crystal; space group; system; experiment; theory; remark; result
Y3MgO; Pm-3m, no. 221; -; -; r2SCAN meta-GGA; -; "λ_ep⟨(ħω)²⟩ in r²SCAN, including any correction for spin–orbit coupling 125 meV²; r2SCAN logarithmically averaged phonon energy ħω_log, with the spin-orbit coupling correction if any 19.3 meV"
NH4Cl phase III; -; -; NH4Cl (solid, Pm-3m): density = 1.526 g/cm³ (298 K, cubic); rev-vdW-DF2; -; "volumetric mass density 1.59 g cm⁻³; energy above the convex hull of competing phases -80 meV/atom"
W6Mo4Tc3Al; P4/mmm, no. 123; -; -; DFT (PBEsol); -; "minimum plasma energy ħω_p over all directions 2.42 eV; free-carrier plasma frequency along the direction where it is highest 4.63 eV; ω_p,a 4.63 eV; b-axis plasma frequency 4.63 eV; ω_p (E ∥ c) 2.42 eV; root-mean-square band velocity at E_F 3.84 10⁵ m/s"
Na3Nb2VTe6; P63/mcm, no. 193; -; -; r2SCAN+rVV10; -; heat of formation -0.73 eV/atom
AgTe4; R-3m, no. 166; -; -; rev-vdW-DF2; -; atomic volume 28.8 Å³ per atom
NaW3Te3; C2/m, no. 12; -; -; r2SCAN+rVV10; -; B_0 29 GPa
GeMo2O6; P42/mnm, no. 136; -; -; r2SCAN+rVV10; -; "volumetric mass density 6.38 g cm⁻³; energy above the convex hull of competing phases 32 meV/atom; cohesive energy E_c 5.72 eV/atom; DOS at E_F 0.11 per eV per atom"
DyGaSb2; C2221; -; -; r2SCAN+rVV10; -; atomic volume 25.1 Å³ per atom
Pd3S4; Pm-3n, no. 223; -; -; r2SCAN meta-GGA; the magnetic order is undecided; "largest local moment 0.29 μ_B; μ_0M_s 0.17 T; absolute DOS spin polarization at E_F 85 %; lowest energy among non-FM spin configurations, referenced to FM 0.6 meV per magnetic atom"
CaCd2Sb2; P-3m1, no. 164; temperature: 600, bands: hse06, carriers: holes, doping: 19; -; AMSET without the carriers' screening of phonons (r2SCAN's bands fitted to HSE06's, with spin-orbit coupling); -; "hole mobility at 600 K (AMSET) 70 cm² V⁻¹ s⁻¹; hole mobility μ_h at 600 K along the second-highest-mobility axis (AMSET) 71 cm² V⁻¹ s⁻¹; polar optical phonon (POP) fraction of intrinsic hole scattering at 600 K 98 %; 1/τ_POP (holes, pure crystal, 600 K) 69.9 per ps; hole drift mobility μ computed using AMSET at a carrier density of 10¹⁹ cm⁻³ and 600 K 61 cm² V⁻¹ s⁻¹; AMSET electrical conductivity at 600 K for a hole concentration of 10¹⁹ cm⁻³ 97 S/cm"
BaLaScZrO6; R3; -; -; r2SCAN meta-GGA; -; ε_s 33.9
Nb2CSb; R3m, no. 160; -; -; rev-vdW-DF2; -; heat of formation -0.41 eV/atom
thortveitite (Sc2Si2O7); C2/m; temperature: 300; thermal conductivity = 9.3 W/(m K) (polycrystal, 295 K, steady-state thermoreflectance); Boltzmann equation in the hybrid HSE06; -; "mean phonon thermal conductivity at 300 K from Boltzmann transport with the HSE06 hybrid functional 10.10 W/mK; smallest principal value of the HSE06 BTE lattice thermal conductivity tensor at 300 K 9.06 W/mK; κ_ph anisotropy ratio (max/min, 300 K, HSE06-BTE) 1.23; phonon ⟨Γ/ω⟩ at 300 K (HSE06, BTE) 1.73 %; proportion of lattice thermal conductivity due to interband phonon tunnelling at 300 K (Boltzmann transport, HSE06) 4.15 %"
La2Zn3Al5; P4mm, no. 99; spin-orbit: if heavy; -; r2SCAN meta-GGA; -; line resistivity at 8 nm linewidth and 300 K (square cross-section, r2SCAN with any spin-orbit coupling correction) 49.8 μΩ cm
TiNbBi2; P4mm; -; -; r2SCAN+D4; -; atomic volume 24.8 Å³ per atom
LaGaAs2; Cmc21, no. 36; -; -; r2SCAN meta-GGA; -; heat of formation -0.92 eV/atom
NaCaHgBi; F-43m, no. 216; temperature: 300, carriers: holes, doping: 19; -; r2SCAN meta-GGA; -; calculated SOC-corrected band gap 0.10 eV
NbMoO4; P-421m, no. 113; double counting: following, bands: r2scan, kelvin: 600, wavelength: 633; -; r2SCAN+DMFT at 600 K with no U on the anions; -; solar-weighted absorptance of a 200 nm layer from dynamical mean-field theory 76 %
Y8CP6; Fm-3m; -; -; r2SCAN meta-GGA; -; atomic volume 23.6 Å³ per atom
Ge2As2Se5; P-3m1; -; -; r2SCAN+D4; -; atomic volume 22.6 Å³ per atom
SrInGaAs2; P63mc; -; -; Meep, on r2SCAN with the gap of HSE06; -; "extinction ratio of the wire grid at 365 nm 60.9 dB; transmission of the wire grid at 365 nm 57 %"
(011) LaMg7Al5 surface; Imm2, no. 44; -; -; r2SCAN meta-GGA; -; surface energy σ 0.90 J/m2
Ba2SrIr2O9; P63/mmc, no. 194; -; -; a learned potential, harmonic, on a structure that the potential relaxed and DFT didn't; -; "wavenumber of the lowest-lying q = 0 optical phonon computed with an ML potential (negative for an unstable mode) 38 1/cm; MLIP highest zone-center phonon frequency without the non-analytical correction 776 1/cm; lowest cell-doubling zone-boundary phonon frequency (MLIP, imaginary modes shown as negative) 20 1/cm; MLIP minimum phonon frequency ω_min (negative if imaginary, otherwise 0) 0 1/cm; maximum phonon frequency (machine-learning potential) 776 1/cm; average vibrational frequency calculated with a machine-learned force field 314 1/cm"
TbIr4B4; P42/n, no. 86; -; -; r2SCAN+rVV10; -; "spin polarization P of the electric current (P < 0 for minority spin) 0.00 %; root-mean-square band velocity at E_F 3.51 10⁵ m/s; minimum plasma energy ħω_p over all directions 1.67 eV; ρλ 30.2 10⁻¹⁶ Ω m²; best-axis resistivity scaling figure of merit ρ_0 × λ 15.9 10⁻¹⁶ Ω m²; product of bulk resistivity and mean free path along the least favourable axis 54.8 10⁻¹⁶ Ω m²"
ordered Hf0.5Ti0.5N; R-3m, no. 166; -; -; r2SCAN meta-GGA; -; "spin polarization P of the electric current (P < 0 for minority spin) 0.00 %; minimum plasma energy ħω_p over all directions 6.27 eV; free-carrier plasma frequency along the direction where it is highest 7.31 eV; ρλ 7.5 10⁻¹⁶ Ω m²; best-axis resistivity scaling figure of merit ρ_0 × λ 7.0 10⁻¹⁶ Ω m²; product of bulk resistivity and mean free path along the least favourable axis 8.7 10⁻¹⁶ Ω m²"
TaV3O6; R3; double counting: following, bands: r2scan, kelvin: 600, wavelength: 633; -; r2SCAN+DMFT at 600 K with no U on the anions; with a gap that is probably too wide; "DMFT reflectance at 633 nm 20 %; DMFT absorption coefficient at 633 nm 9.0 per μm; threshold energy hν for an absorption coefficient of 5 per μm (insulator, DMFT) 1.4 eV; solar-weighted absorptance of a 200 nm layer from dynamical mean-field theory 70 %"
ThPtSb3; Pbcm; gap: HSE06; -; Meep, on r2SCAN; -; "two-pitch best-focus delta of the mask 10.7 nm; dense-line contrast of the mask 92.3 %"
TlSn2Br5; P21/c, no. 14; -; -; r2SCAN+rVV10; -; heat of formation -0.88 eV/atom
Cu7Be6; P4/m, no. 83; -; -; r2SCAN meta-GGA; -; heat of formation -0.10 eV/atom
CaV4O11; C2/m, no. 12; -; -; r2SCAN meta-GGA; -; "maximum zone-center phonon frequency without the nonanalytic correction 1084 1/cm; position of the strongest Raman peak between 120 and 400 cm⁻¹ 168 1/cm; dS/dΩ of the strongest Raman line within 120–400 cm⁻¹ 704.0 10⁻⁹ per cm and steradian; area of the most intense Raman band in the 120–400 cm⁻¹ range as a percentage of the full-spectrum area 24 %; combined scattering efficiency of all Raman peaks from 120 to 400 cm⁻¹ (longitudinal optical phonons omitted) 1432.7 10⁻⁹ per cm and steradian"
(010) orthorhombic SiS2 surface; -; -; -; r2SCAN+rVV10; -; surface energy σ 0.13 J/m2
Sb8O8BrCl3F4; Pm, no. 6; -; -; r2SCAN+rVV10; -; "volumetric mass density 4.40 g cm⁻³; energy above the convex hull of competing phases 49 meV/atom; cohesive energy E_c 3.82 eV/atom"